Calculated properties

compound, space group, system, method, remark, result, expt.
CoPd2Si6, "P-3m1, No. 164", -, r2SCAN, -, enthalpy of formation -0.25 eV/atom, -
InGa6As5Sb2, "Imm2, No. 44", pressurized to 1.5 GPa, r2SCAN, -, maximum distance from Ga to its first-shell neighbors 2.594 Å; ΔV/V_0 -2.224 %, -
RhPt2Zn, I-4m2, -, rev-vdW-DF2, -, density of states within about 0.2 eV of the Fermi energy 1.271 states/eV per atom; avg. Fermi velocity v_F 2.062 10⁵ m/s, -
ordered Ga0.5Al0.5P0.75As0.25, "P3m1, No. 156", -, PBEsol+D3, doubtful: it includes the strain energy of another functional's geometry, enthalpy of formation -0.45 eV/atom, -
Na4GaI5, "I4/m, No. 87", -, RS-DDH+SOC, -, calculated minimum direct energy gap 4.124 eV, -
Co4Ni, "Immm, No. 71", -, MEAM (force field), -, average volume per atom 11.0 Å^3/atom, -
ordered BaAgAs0.5Sb0.5, "P-6m2, No. 187", -, r2SCAN, doubtful: the gap is so narrow that the bands may be crossed or inverted, calculated band gap 0.10 eV, -
ordered In0.5Ga0.25Al0.25P, "P3m1, No. 156", -, M06-SX, -, calculated band gap 1.70 eV, "In0.5Ga0.25Al0.25P (alloy, F-43m): band gap 2.25 eV (disordered alloy, at direct-indirect crossover composition)"
BAl4As5, "I-4, No. 82", -, AM05, -, electron effective mass 0.32 m_0, -
Sc3ZnO, Pm-3m, -, MS2, -, calculated band gap 0.00 eV, -
AlInSbBi, "Pmm2, No. 25", -, r2SCAN, -, a 4.551 Å; b 4.581 Å; cell parameter along the c axis 6.466 Å; density 5.821 g/cm^3; average nearest-neighbour interatomic distance 2.755 Å; shortest bond length from Al to its first coordination sphere 2.710 Å, -
Rb3ClBr2, "P-3m1, No. 164", -, PBEsol+SOC, -, electron effective mass 0.38 m_0, -
WSi2C3, P63mc, -, LDA, -, density of states within about 0.4 eV of the Fermi energy 0.278 states/eV per atom, -
Ag3CoAl4, P4/mmm, -, r2SCAN, without LO-TO splitting, highest-frequency Γ mode without LO–TO splitting 375 cm^-1, -
Li2NbPO6, "R-3, No. 148", -, r2SCAN+D3(BJ)-ATM, -, average volume per atom 8.8 Å^3/atom, -
YAlSi, "Cmcm, No. 63", -, PET-OMat-S (machine-learned potential), -, average volume per atom 21.9 Å^3/atom, volume 19.57 Å³/atom (diffraction)
BaMgO2, "P3121, No. 152", -, HSE06, -, average volume per atom 16.9 Å^3/atom, -
MoP, P-6m2, -, r2SCAN, -, elastic Debye temperature θ_D 607.1 K, "Debye temperature 573 K (hexagonal WC-type, single crystal, calorimetric, specific heat)"
CaAsPN4, "Cc, No. 9", -, r2SCAN, -, average volume per atom 12.6 Å^3/atom, -
Hf3In, "Pm-3n, No. 223", pressurized to 6 GPa, r2SCAN, without LO-TO splitting, highest-frequency Γ mode without LO–TO splitting 219 cm^-1, -
V2CdCl6, "C2/m, No. 12", -, PBEsol, not the ground state, highest spin moment of any atom 3.110 μB, -
CaLa2SnN, "P4/mmm, No. 123", -, HISS, -, average volume per atom 25.6 Å^3/atom, -
Ga2AlPSb2, "P3m1, No. 156", -1.5% axial strain in the [1-100] direction, r2SCAN, -, "density of states within about 0.2 eV of the Fermi energy 0.024 states/eV per atom; strain energy 1.718 meV per atom; σ (uniaxial, tension positive) -1.415 GPa", -
ordered Sn0.5Ge0.5S, "Pm, No. 6", -, rev-vdW-DF2, doubtful: it includes the strain energy of another functional's geometry, enthalpy of formation -0.47 eV/atom, -
YTlSTe, "R3m, No. 160", -, HSE06, -, average volume per atom 31.0 Å^3/atom, -
BaAuAgGe2, "I-4m2, No. 119", -, HSE03, -, calculated band gap 0.00 eV, -
NaHS, "I4/m, No. 87", "biaxial ε_∥ = +2.4%, (001) plane", r2SCAN, -, a 7.482 Å; cell parameter along the c axis 7.804 Å; density 1.705 g/cm^3; average nearest-neighbour interatomic distance 1.865 Å; shortest bond length from H to its first coordination sphere 1.351 Å; maximum distance from H to its first-shell neighbors 1.351 Å, unstrained NaHS (R-3m): density 1.79 g/cm³ (given as specific gravity)
ordered Nb0.5Ta0.5Mo2, "Cmmm, No. 65", under +1.5% shear between [100] and [001], vdW-DF2, -, density of states within about 0.2 eV of the Fermi energy 0.486 states/eV per atom; strain energy 1.505 meV per atom; stress in shear 1.827 GPa, -
HfSnSe3Te, P3m1, -, r2SCAN+rVV10, -, enthalpy of formation -0.85 eV/atom, -
MgCu2S2, "R-3m, No. 166", -, HSE06, -, calculated minimum direct energy gap 1.992 eV, -
Nb2Ta4Mo3, P-3m1, on the lattice of Nb2W4Mo3, r2SCAN, -, electron-phonon resistivity at 300 K 10.2 μΩ-cm, -
Ta2ZrSi6, "C222, No. 21", -, PET-OMat-S (machine-learned potential), -, average volume per atom 15.3 Å^3/atom, -